Volume: calculated and measured

orthorhombic Cs2SO4
- experiment: 20.00 Å³/atom (diffraction)
- calculated, LDA: 18.44 Å³/atom
- calculated, PBEsol: 19.83 Å³/atom
- calculated, r2SCAN: 20.29 Å³/atom
- calculated, PBE0: 20.85 Å³/atom
- calculated, PBE: 21.49 Å³/atom

Ag3B6O10I (Pnma)
- experiment: 13.04 Å³/atom (293 K, diffraction)
- calculated, r2SCAN: 13.15 Å³/atom

Nd7S6Cl9 (P2/c)
- experiment: 25.11 Å³/atom (diffraction)
- calculated, r²SCAN+rVV10: 25.45 Å³/atom

Bi5O7(NO3) (P21/c)
- experiment: 16.52 Å³/atom (210 K, diffraction)
- calculated, r2SCAN: 16.65 Å³/atom

BaHfSi3O9 (P-6c2)
- experiment: 14.20 Å³/atom (diffraction)
- calculated, r²SCAN0: 14.05 Å³/atom
- calculated, PBEsol: 14.11 Å³/atom
- calculated, r2SCAN: 14.22 Å³/atom
- calculated, PET-MAD-S 1.6 (machine-learned potential): 14.2 Å³/atom
- calculated, MACE-MPA-0 (machine-learned potential): 14.67 Å³/atom

layered monoclinic GeS2
- experiment: 25.78 Å³/atom (diffraction)
- calculated, LDA: 23.75 Å³/atom
- calculated, PBEsol: 26.86 Å³/atom
- calculated, r²SCAN-L: 27.71 Å³/atom
- calculated, rVV10: 25.91 Å³/atom
- calculated, r2SCAN: 27.94 Å³/atom

C12H6F2N2O2 (P-1)
- experiment: 10.90 Å³/atom (293 K, diffraction)
- calculated, r²SCAN+rVV10: 10.06 Å³/atom

KAg3Mn(CN)6 (P312)
- experiment: 19.88 Å³/atom (293 K, diffraction)
- calculated, r2SCAN: 19.1 Å³/atom

AgC3ON3 (Pbca)
- experiment: 14.85 Å³/atom (296 K, diffraction)
- calculated, r2SCAN: 14.71 Å³/atom
- calculated, r²SCAN+rVV10: 14.01 Å³/atom

P4S9 (P21/c)
- experiment: 25.03 Å³/atom (diffraction)
- calculated, r²SCAN+D4: 25.26 Å³/atom
- calculated, r²SCAN+rVV10: 24.95 Å³/atom
- calculated, PET-OMAD-S+D3(BJ) (machine-learned potential): 22.04 Å³/atom
- calculated, HSE06+D3(BJ): 23.66 Å³/atom
- calculated, r²SCAN+D3(BJ): 24.91 Å³/atom

MoO2Cl2·H2O (Pmn21)
- experiment: 15.51 Å³/atom (diffraction)
- calculated, r²SCAN+D4: 15.25 Å³/atom
- calculated, r2SCAN: 15.73 Å³/atom
- calculated, r²SCAN+rVV10: 14.99 Å³/atom

CaMn2Ge2 (I4/mmm)
- experiment: 18.92 Å³/atom (diffraction)
- calculated, PBEsol: 16.79 Å³/atom
- calculated, LDA: 16.12 Å³/atom
- calculated, MACE-MPA-0 (machine-learned potential): 17.51 Å³/atom
- calculated, r2SCAN: 18.9 Å³/atom
- calculated, PBE: 17.58 Å³/atom